Sb2S3 in P21/m by DFT-PBEsol -> energy of formation -0.25 eV per atom [experiment: Sb2S3 (amorphous, orange): formation enthalpy = -36 kcal/mol (298 K)]
Hf₂Rh in No. 140 by DFT-HSE06 (remark: doubtful: it includes the strain energy of another functional's geometry) -> energy of formation -0.66 eV per atom [experiment: Hf2Rh (Fd-3m): formation enthalpy = -201 kJ/mol (give or take 0.016)]
Ca₃NbVO₈ in No. 8 by vdW-DF-C09 -> energy of formation -3.12 eV per atom
Sr₂SbBr in No. 166 by DFT (LDA) (remark: doubtful: it includes the strain energy of another functional's geometry) -> energy of formation -1.58 eV per atom
Ti₄Si₃GeS₄ in No. 121 by OFR2 -> energy of formation -1.04 eV per atom
ZrV₃C₄ in No. 47 by OFR2 -> energy of formation -0.59 eV per atom
SrAlSn in No. 187 by DFT-r2SCAN -> energy of formation -0.50 eV per atom
Co₄Al₅Si₃ in No. 215 by DFT-r2SCAN -> energy of formation -0.32 eV per atom
BeGaAlSe₄ in No. 82 by DFT (LDA) -> energy of formation -0.73 eV per atom
K₂YBiSe₂S₂ in No. 10 by DFT-HSE06 -> energy of formation -1.44 eV per atom
MgZnSeS in Pna21 by DFT (LDA) -> energy of formation -1.07 eV per atom
MoFeCoPb in No. 216 by r2SCAN-L -> energy of formation 0.50 eV per atom
Y₆AsPS₄ in No. 12 by r2SCAN+D3(BJ) -> energy of formation -2.26 eV per atom
W₂MnRu in No. 225 by DFT-HSE06 -> energy of formation 0.49 eV per atom
CsInO₂ in No. 166 by r2SCAN+D4 -> energy of formation -1.67 eV per atom
Sb₂Te₂O₇ in No. 12 by DFT-r2SCAN -> energy of formation -1.14 eV per atom
Pb₃ZnSe₂Te₂ in No. 160 by DFT-r2SCAN -> energy of formation -0.50 eV per atom
calcium selenate (CaSeO₄) in No. 31 by r2SCAN+rVV10 (remark: doubtful: it includes the strain energy of another functional's geometry) -> energy of formation -1.85 eV per atom [experiment: CaSeO4 (phase not stated): formation enthalpy = -265.25 kcal/mol (298 K)]
magnesium metasilicate (MgSiO₃) in No. 12 by DFT (LDA) (remark: doubtful: it includes the strain energy of another functional's geometry) -> energy of formation -3.09 eV per atom [experiment: MgSiO3 (I): formation enthalpy = -1548.9 kJ/mol (298.15 K, HF solution calorimetry)]
IrCu₂Al in No. 216 by DFT (LDA) -> energy of formation -0.29 eV per atom
Zr3RhGa3Ge2 in P-62m by r2SCAN+SOC (remark: doubtful: it includes the strain energy of another functional's geometry) -> energy of formation -0.69 eV per atom
MoTiSi₃C₅ in No. 156 by DFT-PBEsol -> energy of formation 0.05 eV per atom
NiNbAl2 in P4/mmm by DFT-r2SCAN -> energy of formation -0.45 eV per atom
K2PdS2 in Cmc21 by r2SCAN+rVV10 -> energy of formation -1.11 eV per atom